Computed values

When hashemite (BaCrO4) is calculated with r2SCAN+U, the theoretical E_gap is 3.24 eV. Measurements on BaCrO4 (Pnma) find a band gap of 2.6 eV. When monoclinic Sr3PdO4 [P2/m, no. 10] is calculated with HSE06, the theoretical smallest direct gap is 2.16 eV and the theoretical SOC-corrected band gap is 1.86 eV. We ran r2SCAN on the (11-20) surface of IrCuGa3 [P3m1] and found that its WF is 4.82 eV. We ran r2SCAN on tetragonal Y4Se5 [I4/m, no. 87] and found that its bulk modulus is 65 GPa. We ran r2SCAN+rVV10 on TlRhO2(OH)2 [Pc] and found that its cell volume per atom is 10.7 Å^3/atom. When a magnesium-on-scandium substitution (Mg_{Sc}) in monoclinic ScRhO3 [P21/c, no. 14] is calculated with r2SCAN, against HSE06's band edges, the acceptor level above the VBM is 0.40 eV and the deepest defect energy level (above the VBM or below the CBM, whichever is closer) is 0.40 eV. We ran r2SCAN on hexagonal HfNiPd2 [P63/mmc, no. 194] and found that its bulk modulus is 196 GPa. We ran r2SCAN on orthorhombic LiSrSb [Pnma, no. 62] and found that its formation energy per atom is -1.14 eV/atom. When Ni8CrNb15O48 [P1] (element: Cr) is calculated with a learned potential, harmonic, on a structure that the potential relaxed and DFT didn't, the MLIP-predicted lowest ω_opt(Γ) (< 0 if imaginary) is 78 cm-1, the highest zone-centre mode wavenumber from an ML force field neglecting LO/TO splitting is 887 cm-1, the MLIP-predicted frequency of the softest cell-doubling mode (negative for an unstable mode) is -48 cm-1, the frequency of the most unstable phonon mode with a machine-learned interatomic potential (negative, or 0 if all modes are stable) is -48 cm-1 and the highest phonon frequency from a machine-learned interatomic potential is 890 cm-1. We ran r2SCAN+rVV10 on the (0001) facet of trigonal Sr2MgCl6 [P-3, no. 147] and found that its ionisation energy is 7.35 eV. We ran r2SCAN on the (2 1 -1) facet of monoclinic Y3W2SbO12 [P2, no. 3] and found that its surface formation energy is 0.84 J/m^2. When orthorhombic ZnMoTeO6 [P21212, no. 18] is calculated with HSE06, the theoretical E_gap is 4.13 eV. We ran r2SCAN on orthorhombic Pd6SiAs [Pmc21, no. 26] and found that its net magnetization is 0.00 μB/atom. When trigonal MgAl2Sb4I8 [P-3m1, no. 164] is calculated with r2SCAN+rVV10, the cell volume per atom is 37.3 Å^3/atom. We ran r2SCAN+U on Ni6Ga2O9 [R-3] and found that its maximum on-site magnetic moment is 1.65 μB, its magnetic polarization J is 0.00 T and its magnetic energy difference ΔE = E_other − E_FM (lowest-energy other order) is -58.8 meV per magnetic atom. When orthorhombic Zr2Ge3Te [Cmcm, no. 63] is calculated with r2SCAN, the modulus of rigidity (G) is 43 GPa and the modulus of elasticity is 100 GPa. We ran r2SCAN on the (0 0 1) facet of tetragonal Zr2SiTeSe [P4/nmm, no. 129] (slab: large) and found that its hydrogen adsorption energy calculated with the r²SCAN functional is 0.25 eV, its E_ads of CO (r2SCAN) is -0.76 eV and its ΔE(H*) − ΔE(CO*) computed with r2SCAN is 1.01 eV. When tetragonal NiPdTe [P4/nmm, no. 129] is calculated with r2SCAN+rVV10, the formation energy per atom is -0.18 eV/atom. We ran r2SCAN+rVV10 on Ag3AuTe2 [I4132] and found that its cell volume per atom is 23.2 Å^3/atom. Measurements on Ag3AuTe2 (I4132) find a volume of 23.37 Å³/atom (diffraction). When LaLuO2 [R-3m] is calculated with r2SCAN, the Wulff shape elongation is 1, the flatness of the crystal's equilibrium form is 1, the average surface energy of the equilibrium crystal shape is 1.10 J/m^2, the formation energy of a 5 nm nanoparticle is -2.985 eV/atom and the sphericity (Wulff construction) is 0.91. When the (110) surface of ZnTi2O4 [P41212] is calculated with learned potential, on a structure that it relaxed and DFT didn't, the machine-learning force field (MLFF) adsorption energy ΔE_ads of N at a geometry relaxed only with the MLFF is 0.33 eV. We ran r2SCAN on the (0 1 0) facet of orthorhombic ScNiB2 [Cmcm, no. 63] (spin-restricted) and found that its surface formation energy is 2.64 J/m^2. We ran r2SCAN on Cr2Pa2O11 [R-3m] and found that its mass density is 4.23 g cm⁻³, its energy above the convex hull of competing phases is -1 meV atom⁻¹ and its energy of cohesion is 6.06 eV/atom. We ran r2SCAN on the (2 1 0) facet of orthorhombic BeSiN2 (remark: may be polar) and found that its surface formation energy is 2.77 J/m^2.